DFT results

Within HSE06, Sc2PtCu2 (space group No. 139) (-2.4% uniaxial strain along [110]) is found to have a theoretical band gap of 0.00 eV.

Within r2SCAN, Hf2CrRh (space group P4/mmm) is found to have a net moment of 0.26 μB/atom.

Within LDA, Cu3NS4 (space group No. 121) (remark: doubtful: it includes the strain energy of another functional's geometry) is found to have an energy of formation of 0.03 eV/atom.

Within HSE06, YGeTaO6 (space group No. 163) (on the lattice of YTiTaO6) is found to have a theoretical band gap of 5.03 eV.

MgB2GeO6 (space group No. 148) was studied in HSE06, where its mean electron mass equals 1.02 m_e.

Within r2SCAN, wurtzite-derived Mg2PN3 is found to have a median energy of the optical transitions of 9.949 eV.

Within optPBE-vdW, SbCl5 (space group P21/c) is found to have a hole mass (harmonic mean over directions) of 2.340 m_e.

layered perovskite strontium pyroniobate (space group No. 36) (-2.4% uniaxial strain along [001]) was studied in r2SCAN, where its energy relative to the unstrained cell equals 4.215 meV/atom and its uniaxial stress, positive in tension equals -3.991 GPa.

Ca2TaHfO6 (space group No. 146) was studied in HSE06, where its theoretical band gap equals 0.00 eV.

Within DD-r2SCANH, Bi2OS2 (space group No. 129) (at 8 GPa) is found to have a theoretical smallest direct gap of 1.097 eV. As measured, Bi2OS2 (P4/nmm) has an optical gap of 0.99 eV (from a Tauc plot that assumes a direct transition, at an unstated temperature, by diffuse reflectance, on a powder).

Within PBEsol, FeRhAl2 (space group P4/mmm) is found to have an energy of formation of -0.73 eV/atom.

ZrPo (space group No. 194) (+1% uniaxial strain along [1-100]) was studied in r2SCAN+SOC, where its volume equals 26.2 Å³/atom. In the lab, unstrained ZrPo (P63/mmc) shows a volume of 24.30 Å³/atom (diffraction).

Within MACE-MPA-0 (machine-learned potential), CaLaNi4Ge4 (space group No. 123) is found to have a shear modulus (Hill average) of 41.31 GPa, a Young's modulus (Hill average) of 107.3 GPa, an elastic constant C11 of 155.6 GPa, an elastic constant C12 of 32.88 GPa, an elastic constant C13 of 72.41 GPa and an elastic constant C33 of 133.7 GPa.

Within SCAN+rVV10, Y2PdZnO6 (space group No. 148) is found to have an energy of formation of -2.52 eV/atom.

Within r2SCAN, Rb2HfClBr5 (space group No. 107) (remark: doubtful) is found to have a mean electron mass of 1.41 m_e.

Within PBEsol+DMFT, CrV2S6 (space group No. 12) is found to have a largest lasting moment of a d shell in the paramagnet of 1.196 μB, a largest instantaneous moment of a d shell of 2.222 μB and a mass enhancement of the quasiparticles of 1.645.

Within PBEsol+SOC, RuFeP2 (space group No. 11) is found to have a net moment of 0.06 μB/atom.

Within LDA, PdNiSi (space group No. 129) (on the lattice of PdNiGe) is found to have a density of states within about 0.2 eV of the Fermi level of 0.151 states/eV per atom.

Nb2Fe3Ni (space group No. 166) (spins 120° order) was studied in AM05, where its net moment equals 0.00 μB/atom.

Within r2SCAN+D3(BJ), C18H14O2Se2 (space group P-1) (+3% biaxial strain in the (001) plane) is found to have an energy relative to the unstrained cell of 0.865 meV/atom and a mean in-plane stress, positive in tension of 0.387 GPa.

Within BEEF-vdW, Mo4MnGaSe8 (space group No. 216) (-1% biaxial strain in the (111) plane) is found to have a net moment of 0.29 μB/atom.

Ni2InCuSn4 (space group P-3m1) (on the lattice of Ni2PdCuSn4) was studied in PBEsol, where its elastic constant C33 equals 189.3 GPa, its elastic constant C44 equals 65.21 GPa, its Poisson's ratio (Hill average) equals 0.341, its longitudinal speed of sound in a polycrystal equals 4.734 km/s, its transverse speed of sound in a polycrystal equals 2.328 km/s and its elastic Debye temperature equals 298.0 K.

Within PBEsol, BiSbOSe2 (space group Cmc21) is found to have a mean electron mass of 0.27 m_e.

hexagonal dilithium peroxide (-1.5% uniaxial strain along [1-100]) was studied in MACE-MPA-0 (machine-learned potential), where its volume equals 8.6 Å³/atom. Experimentally, unstrained LiO (P63/mmc) has a volume of 8.37 Å³/atom (diffraction).

KInBiH (space group No. 156) was studied in PET-OMat-S (machine-learned potential), where its energy of formation equals -0.21 eV/atom.

C8O4Se2 (space group No. 29) was studied in HSE06+D3(BJ) (remark: doubtful: it includes the strain energy of another functional's geometry), where its energy of formation equals 0.02 eV/atom.

MgCdBe2S4 (space group No. 156) was studied in SevenNet-l3i5+D3(BJ) (machine-learned potential), where its shear modulus (Hill average) equals 14.63 GPa, its Young's modulus (Hill average) equals 41.25 GPa, its elastic constant C11 equals 102.4 GPa, its elastic constant C12 equals 52.25 GPa, its elastic constant C13 equals 54.78 GPa and its elastic constant C33 equals 175.4 GPa.

Within r2SCAN, HfMo5 (space group No. 65) is found to have a bulk modulus of 234 GPa.

Within PBEsol, CoIn3 (space group No. 136) (remark: doubtful: the average over energy may be far from the value at the Fermi level itself, and can even change the other way) is found to have a density of states within about 0.4 eV of the Fermi level of 0.430 states/eV per atom.

AgInS2 (space group Pmn21) was studied in PBEsol, where its theoretical band gap equals 0.00 eV. In the lab, AgInS2 (I-42d) shows a band gap of 1.87 eV (300 K).

Sn2CdS3 (space group No. 65) (Cmmm order) was studied in r2SCAN, where its volume equals 23.1 Å³/atom.

Within rVV10, C24H16F4I2N2 (space group No. 2) (-1.2% uniaxial strain along [010]) (remark: doubtful: a reported test of magnetic order or of stability may not show what is said of it) is found to have an energy relative to the unstrained cell of -0.389 meV/atom.